Computed values

We ran MACE-MPA-0 (machine-learned potential) on ordered Hf0.5Zr0.5O2 [Pmn21, no. 31] and found that its V/N is 10.4 Å^3/atom.
When Ti6Al2O [P-3m1, no. 164] is calculated with MACE-MPA-0 (machine-learned potential), the V/N is 15.1 Å^3/atom.
When Pt2AuHg3 [P4/mmm] (at 3 GPa) is calculated with DFT (LDA), the V/N is 17.1 Å^3/atom.
In the lab, CaMg2Bi2 (P-3m1) at ambient pressure shows a volume of 29.57 Å³/atom (173 K, diffraction). We ran PET-OMAD-S+D3(BJ) (machine-learned potential) on CaMg2Bi2 [P-3m1, no. 164] (at a pressure of 1 GPa) and found that its V/N is 27.3 Å^3/atom.
We ran DFT (r2SCAN) on GaAg3 [P-6m2, no. 187] and found that its V/N is 17.0 Å^3/atom.
We ran hybrid DFT (HSE06) on TaPtGe [P21/m, no. 11] and found that its V/N is 16.1 Å^3/atom.
We ran SOGGA on ZnHgSTe [Pmm2, no. 25] and found that its V/N is 25.9 Å^3/atom.
When Li2SrGeSe2S2 [Fmm2] is calculated with r2SCAN+SOC, the V/N is 22.6 Å^3/atom.